{"formula": "sapphire (Al2O3)", "xc": "DFT-LDA", "longitudinal velocity of sound [km/s]": 10.8, "transverse sound velocity [km/s]": 6.33, "Debye temperature (ΘD) [K]": 1029, "experiment": "longitudinal speed of sound = 10.84 km/s (corundum, isotropic polycrystalline average), transverse speed of sound = 6.35 km/s (Voigt-Reuss-Hill average of measured elastic constants), Debye temperature = 1026 K (from elastic constants, from Voigt-Reuss-Hill speeds of measured elastic constants)"}